PBEsol, Reuss's bound at 300 K gives BaZr(BO$_{3}$)$_{2}$ (R$\bar{3}$) a PBEsol Reuss bulk modulus K$_{R}$ at 300 K of 81 GPa.

PBEsol, Reuss's bound at 300 K gives ω-Zr (P6/mmm) a PBEsol Reuss bulk modulus K$_{R}$ at 300 K of 100 GPa. In the lab, Zr (P6/mmm) shows a bulk modulus of 90 GPa (synchrotron X-ray diffraction).

PBEsol, Reuss's bound at 300 K gives inverse perovskite Ba$_{3}$PbO a PBEsol Reuss bulk modulus K$_{R}$ at 300 K of 37 GPa.

PBEsol, Reuss's bound at 300 K gives Zr$_{5}$Ir$_{3}$H (P6$_{3}$/mcm) a PBEsol Reuss bulk modulus K$_{R}$ at 300 K of 168.8 GPa.

PBEsol, Reuss's bound at 300 K gives Al$_{9}$Si (P4/m) a PBEsol Reuss bulk modulus K$_{R}$ at 300 K of 75.4 GPa.

PBEsol, Reuss's bound at 300 K predicts that Hg$_{3}$Tl$_{7}$ (P6$_{3}$mc) has a PBEsol Reuss bulk modulus K$_{R}$ at 300 K of 30 GPa.

PBEsol, Reuss's bound at 300 K predicts that MgPd$_{6}$BBi (F$\bar{4}$3m) has a PBEsol Reuss bulk modulus K$_{R}$ at 300 K of 144.3 GPa.

PBEsol, Reuss's bound at 300 K gives Rh$_{2}$Te$_{3}$ (R$\bar{3}$c) a PBEsol Reuss bulk modulus K$_{R}$ at 300 K of 106 GPa.